## In2O7V2 [C2/m, #12], (110) surface plane
DFT-r2SCAN results
E_surf: 0.91 J m⁻²

## high-temperature clinopyroxene CrLiO6Si2, (110) surface plane
r²SCAN+U results
IP: 6.26 eV

## In3Se3Te [C2/m, #12]
r²SCAN+rVV10 results
calculated density: 6.01 g cm⁻³
decomposition energy ΔEd (compound minus competing phases): 31 meV/atom
cohesive energy (E_coh): 3.23 eV atom⁻¹

## Ag2GeMnS4 [I-4, #82]
DFT-HSE06 results
theoretical smallest direct band-gap energy Eg,dir: 2.32 eV
theoretical band gap with SOC: 2.31 eV

## Ca3In2O6 [Pmc2_1, #26]
r²SCANh results
remark: without LO-TO splitting
maximum zone-center phonon frequency (no LO-TO splitting): 631 cm⁻¹

## monoclinic silicon pyrophosphate [P2_1/c, #14]
BSE on r²SCAN results
P K-edge linear dichroism: 0.87 Mb
energy of the first P K-edge peak below the conduction band minimum (BSE): 2.1 eV

## AlC2Ta2Ti [P6_3/mmc, #194]
DFT-r2SCAN results
formation energy from the elements: -0.77 eV atom⁻¹

## KCuTe [P63/mmc]
DFT-r2SCAN results
mean atomic volume: 28.6 Å³ per atom
expt.: volume = 28.57 Å³/atom (diffraction)

## Ba3P4Sn2 [P2_1/c, #14]
perturbation theory (r²SCAN) results
high-frequency dielectric constant used as input to AMSET: 8.9

## CaCd3Se4 [P-43m, #215]
r²SCAN+rVV10 results
highest principal lattice thermal conductivity (LTC) at 300 K from an r2SCAN phonon BTE calculation: 2.23 W m⁻¹ K⁻¹

## GePt2Rh [I4/mcm, #140]
DFT-r2SCAN results
net spin moment: 0.00 μB/atom

## Ag3AlMg [P2_1/c, #14]
DFT-r2SCAN results
mean atomic volume: 17.0 Å³ per atom

## defect chalcopyrite zinc indium telluride
r²SCAN+rVV10 results
calculated density: 5.72 g cm⁻³
decomposition energy ΔEd (compound minus competing phases): -17 meV/atom
cohesive energy (E_coh): 2.90 eV atom⁻¹
expt.: density = 5.83 g/cm³ (defect chalcopyrite)

## MoAlSi [P3212]
DFT-r2SCAN results
compression modulus: 190 GPa

## defect chalcopyrite cadmium aluminum selenide
HSE06 with spin-orbit coupling where it matters, averaged at 300 K, over all directions results
average hole effective mass (HSE06): 1.35 mₑ

## GaIn2Na [Pnma, #62], (013) surface plane
r²SCAN+rVV10 results
work function φ: 3.90 eV